First-principles data

ThAsTe [P4/nmm] by DFT-PBEsol → atomic volume 26 Å³/atom
ZnCd2S3 [C2] by DFT (LDA) → atomic volume 22 Å³/atom
SnTiS4 [P2/m] by rev-vdW-DF2 → atomic volume 21 Å³/atom
ThAg2 [P6/mmm] by DFT-r2SCAN → atomic volume 23 Å³/atom; vs observed: volume 22.65 Å³/atom (diffraction)
CuAu-ordered Ga2AsP [P-4m2] by DFT-r2SCAN → atomic volume 22 Å³/atom
B1 indium phosphide by DFT-PBE → atomic volume 21 Å³/atom; vs observed: InP (F-43m): volume 25.27 Å³/atom (diffraction)
In4Sb3P [P-43m] by DFT (LDA) → atomic volume 31 Å³/atom
CuAl2 [Immm] by DFT-PBEsol → atomic volume 14 Å³/atom; vs observed: CuAl2 (I4/mcm): volume 14.96 Å³/atom (diffraction)
rutile-type iridium oxide by optB88-vdW → atomic volume 11 Å³/atom; vs observed: volume 10.68 Å³/atom (diffraction)
Ga3As2PO12 [C2] by DFT-PBEsol → atomic volume 14 Å³/atom
SnPb3SSe2Te [Pmmm] by LAK → atomic volume 31 Å³/atom
GeSiO4 [I41md] by rigid-ion Morse (force field) → atomic volume 9 Å³/atom